r2SCAN+rVV10 run on AuRbSe3 (space group C2/c) finished: volume = 30 Å³/atom
r2SCAN+rVV10 run on COS (space group R3m) finished: volume = 20 Å³/atom
DFT (r2SCAN) run on ReAgN2 (space group P63/mmc) finished: volume = 12 Å³/atom
r2SCAN+rVV10 run on Zn3Li2NaP3 (space group R3m) finished: volume = 16 Å³/atom
r2SCAN+rVV10 run on TaCsSe3 (space group P63/mmc) finished: volume = 30 Å³/atom
DFT-PBE run on BiVSc (space group I4/mmm) finished: volume = 21 Å³/atom
DFT (r2SCAN) run on ordered Na0.5Li0.5BaF3 (space group P-3m1) finished: volume = 14 Å³/atom
DFT (r2SCAN) run on Zr2AgLiF11 (space group C2/m) finished: volume = 14 Å³/atom
DFT (r2SCAN) run on CoZnSr3O6 (space group R-3c) finished: volume = 13 Å³/atom; vs measured: volume = 13.04 Å³/atom (295 K, diffraction)
r2SCAN+U run on Ti2TcO6 (space group Imm2) finished: volume = 12 Å³/atom
r2SCAN+rVV10 run on ReAlBeO6 (space group P1) finished: volume = 12 Å³/atom
HSEsol run on KSb (space group P3121) finished: volume = 39 Å³/atom; vs measured: KSb (P21/c): volume = 37.39 Å³/atom (diffraction)
HSE06+D3 run on TaTlN2 (space group R-3m) finished: volume = 14 Å³/atom
DFT (r2SCAN) run on Sn4In2NiSc2 (space group Cmmm) finished: volume = 22 Å³/atom
DFT (r2SCAN) run on ordered CsIn0.5Al0.5H3 (space group Fm-3m) finished: volume = 17 Å³/atom
hybrid DFT (HSE06) run on PtYP (space group P63/mmc) finished: volume = 19 Å³/atom
DFT (r2SCAN) run on MnFe2S4 (space group R3m) finished: volume = 18 Å³/atom
r2SCAN+rVV10 run on TaInS2 (space group P21/m) finished: volume = 21 Å³/atom
DFT-PBE run on Co2Fe3Lu (space group P6/mmm) finished: volume = 14 Å³/atom
DFT (r2SCAN) run on LiNa2PO4 (space group Pc) finished: volume = 12 Å³/atom
DFT (r2SCAN) run on MnNi2CaO6 (space group C2) finished: volume = 12 Å³/atom
DFT (r2SCAN) run on NiF3 (space group P312) finished: volume = 10 Å³/atom
r2SCAN+rVV10 run on ScAuMgS3 (space group R3m) finished: volume = 21 Å³/atom
DFT (r2SCAN) run on Gd2OS2 (space group P21/c) finished: volume = 20 Å³/atom; vs measured: volume = 19.89 Å³/atom (293 K, diffraction)